Calculations on TiCoGe2Si2 (space group R3m) with HSE06 hybrid DFT yield a cell volume per atom of 15.1 Å^3/atom.
With r2SCAN meta-GGA, we obtain for intermetallic Nb4Mn (space group I4/m) (+3% (001) biaxial strain) a cell volume per atom of 17.0 Å^3/atom.
With EAM (force field), we obtain for L12 Pt3Zr (space group Pm-3m) (+0.75% (001) biaxial strain) a cell volume per atom of 17.4 Å^3/atom. When unstrained Pt3Zr (Pm-3m) is measured, the volume is 15.88 Å³/atom (diffraction).
Calculations on strontium platinum gallium silicide (SrPtGa2Si) (space group I4mm) with optB88-vdW yield a cell volume per atom of 20.3 Å^3/atom.
Calculations on K2VI3F (space group Immm) with HSE06 hybrid DFT yield a cell volume per atom of 32.5 Å^3/atom.
Calculations on strontium lanthanum hafnium oxide (SrLa2HfO6) (space group R3) with r2SCAN meta-GGA yield a cell volume per atom of 15.9 Å^3/atom.
With MACE-MPA-0 (machine-learned potential), we obtain for TiVGe2Si2 (space group C2) a cell volume per atom of 14.3 Å^3/atom.
With GGA-PBEsol, we obtain for SrAl2Te4 (space group I422) a cell volume per atom of 32.0 Å^3/atom.
Calculations on tin germanide (SnGe3) (space group R-3m) with SevenNet-l3i5 (machine-learned potential) yield a cell volume per atom of 26.5 Å^3/atom.
With PET-OMat-S (machine-learned potential), we obtain for BaGa2SiIn (space group Fmm2) a cell volume per atom of 24.7 Å^3/atom.
With GAM, we obtain for CuAg2SbSe4 (space group I-4) a cell volume per atom of 28.6 Å^3/atom.
With r2SCAN meta-GGA, we obtain for intermetallic Zr2TiAu (space group P4/mmm) (+0.8% (100) biaxial strain) a cell volume per atom of 20.2 Å^3/atom.
With EAM (force field), we obtain for intermetallic MoPt2Au2 (space group P-3m1) a cell volume per atom of 16.0 Å^3/atom.
Calculations on PbGeSnSSe2 (space group Amm2) with rev-vdW-DF2 yield a cell volume per atom of 25.6 Å^3/atom.
Calculations on barium silver silicide (BaAgSi3) (space group I4mm) with OFR2 yield a cell volume per atom of 20.5 Å^3/atom.
Calculations on TaCs2SCl5 (space group I4mm) with PET-MAD-S 1.6+D3(BJ) (machine-learned potential) yield a cell volume per atom of 29.9 Å^3/atom.
With DFT-LDA, we obtain for intermetallic Y2PtCu (space group Fm-3m) a cell volume per atom of 19.6 Å^3/atom.
Calculations on Sc6Zn2HgAl3 (space group Cmmm) with r2SCAN meta-GGA yield a cell volume per atom of 19.4 Å^3/atom.
With HSE06 hybrid DFT, we obtain for WGe2 (space group I4/mmm) (-2% biaxial strain in the (001) plane) a cell volume per atom of 14.5 Å^3/atom.
Calculations on MgZn2S3 (space group P-3m1) with r2SCAN meta-GGA yield a cell volume per atom of 16.7 Å^3/atom.
With r2SCAN meta-GGA, we obtain for intermetallic LiYAl4 (space group P-3m1) a cell volume per atom of 19.2 Å^3/atom.
With r2SCAN meta-GGA, we obtain for barium silver oxide (Ba2Ag2O3) (space group C2/m) a cell volume per atom of 22.7 Å^3/atom.
Calculations on Al5P3As2 (space group Imm2) with GFN1-xTB (tight binding) yield a cell volume per atom of 21.4 Å^3/atom.
With r2SCAN meta-GGA, we obtain for Pb5S2Se3 (space group I4/mmm) a cell volume per atom of 28.4 Å^3/atom.